Calculated properties

RPA, on RPBE's structures gives the Ca2MgPd2 (112) surface in No. 71 (sites: 2) a ΔE_H* (RPA) of -0.39 eV, a RPA adsorption energy of CO of -0.43 eV and an adsorption energy difference (H minus CO) in the random phase approximation of 0.04 eV.

r2SCAN+U predicts that NaLi3MoO5 in No. 2 has a magnetic moment of 0.00 Bohr magnetons per atom.

DFT (r2SCAN) predicts that Sc3SbS6 in C2/m has a mass density of 3.27 g/cc, an energy relative to competing phases of 46 meV/atom and a cohesive energy of 4.91 eV atom⁻¹.

r2SCAN+rVV10 gives CsTi15B24Sb6 in No. 162 a magnetic moment of 0.00 Bohr magnetons per atom.

DFT (r2SCAN) predicts that PtGeAs in P213 has a magnetic moment of 0.00 Bohr magnetons per atom.

hybrid DFT (HSE06) predicts that MgHf2O5 in No. 63 has a magnetic moment of 0.00 Bohr magnetons per atom.

DFT (r2SCAN) gives alpha-GaF3 an electron band mass of 0.52 m_0.

RPBE gives the Li4CaZn (10-10) surface in No. 187 a N adsorption energy (RPBE) of -1.09 eV.

DFT (r2SCAN) predicts that BaGe in No. 19 has a mass density of 5.35 g/cc, an energy relative to competing phases of 51 meV/atom and a cohesive energy of 3.62 eV atom⁻¹.

Experimentally, LaAs2 (high-temperature LaAs2 type (above 750 C), C2/c) has a density of 6.389 g/cm³ (B2/b setting, gamma = 135.16 deg, X-ray diffraction). DFT-PBEsol predicts that LaAs2 in No. 14 has a mass density of 6.61 g/cc, an energy relative to competing phases of -42 meV/atom and an electronic density of states at the Fermi level N(EF) of 0.04 per eV per atom.

DFT (r2SCAN) predicts that BiZn6Al6Ir5O24 in No. 164 has a magnetic moment of 0.00 Bohr magnetons per atom.

G0W0 with spin-orbit coupling gives PbBe2BPO7 in No. 7 a theoretical Eg of 6.03 eV.

r2SCAN+rVV10 gives the NaSnP (0001) surface in No. 166 (remark: may be polar) a surface energy σ of 0.85 J/m².

Experimentally, TiCoSn (F-43m) has a saturation moment per atom of 0.119 μB (C1_b half-Heusler). DFT (r2SCAN) gives half-Heusler TiCoSn a magnetic moment of 0.00 Bohr magnetons per atom.

RPBE predicts that the Mn2CoAs3 (01-12) surface in No. 164 has a H adsorption energy (RPBE) of -0.11 eV, a S adsorption energy (RPBE) of -0.57 eV and a difference in energy of adsorption (H minus S) at the GGA-RPBE level of 0.47 eV.

DFT (r2SCAN) predicts that the La4Mg7Ge6 (31-4) surface in No. 12 has a surface energy σ of 0.87 J/m².

r2SCAN+rVV10 gives CsSbN2 in Pbca a bulk modulus B0 of 72 GPa.

DFT (r2SCAN) predicts that Li2RuAl in No. 225 has a theoretical Eg of 0.00 eV.

r2SCAN+rVV10 gives Cu2MgSiTe3S in No. 8 a magnetic moment of 0.00 Bohr magnetons per atom.

DFT-PBEsol gives Hf8Cd2Al2N5 in No. 156 a magnetic moment of 0.00 Bohr magnetons per atom.

DFT (r2SCAN) gives the (11-23) surface of Zr2WOs3 in R-3m a workfunction of 4.35 eV.

As measured, IrSbS (Pca21) has a volume of 18.23 Å³/atom (diffraction). r2SCAN+rVV10 gives tolovkite (IrSbS) an average volume per atom of 18.5 A^3/atom.

DFT (r2SCAN) gives Mg2ReN3 in C2/c a magnetic moment of 0.00 Bohr magnetons per atom.

DFT (r2SCAN) predicts that Sc6ReN8 in No. 225 has a theoretical Eg of 0.00 eV.

DFT (r2SCAN) predicts that Hf5Zr4Pt18 in No. 216 has a formation energy per atom of -1.06 eV atom⁻¹.

DFT (r2SCAN) gives TiNi2Si2 in No. 139 a formation energy per atom of -0.65 eV atom⁻¹.

DFT (r2SCAN) predicts that AgAl3As2S2 in Pmc21 has a mass density of 3.78 g/cc, an energy relative to competing phases of 32 meV/atom and a cohesive energy of 3.91 eV atom⁻¹.

RPBE gives the (112) surface of CaCoPt4AuSn in P4/mmm a H adsorption energy (RPBE) of -0.32 eV, an adsorption energy of OH calculated with the RPBE functional of -0.02 eV and a RPBE ΔΔE_ads (H − OH) of -0.30 eV.

hybrid DFT (HSE06) predicts that AlNbO3 in No. 8 has a theoretical Eg of 2.32 eV.

DFT (r2SCAN) gives the CoNi2 (0001) surface in No. 164 a surface energy σ of 1.97 J/m².

DFT (r2SCAN) gives BeAl2SiN4 in No. 82 a modulus of elasticity in shear of 152 GPa and an elastic modulus (E) of 372 GPa.

r2SCANh gives NiThS2 in No. 14 a theoretical smallest direct gap of 1.10 eV, a theoretical fundamental gap including spin–orbit effects of 1.09 eV, a mass density of 7.77 g/cc and an energy relative to competing phases of 98 meV/atom.